First-principles data

At the GGA-PBE level, FeNi [P-6m2] shows a magnetic moment of 1.55 μB/atom. When Fe0.5Ni0.5 (alloy, Fm-3m) is measured, the saturation moment per atom is 1.69 μB (experimental value quoted from Swartzendruber et al.).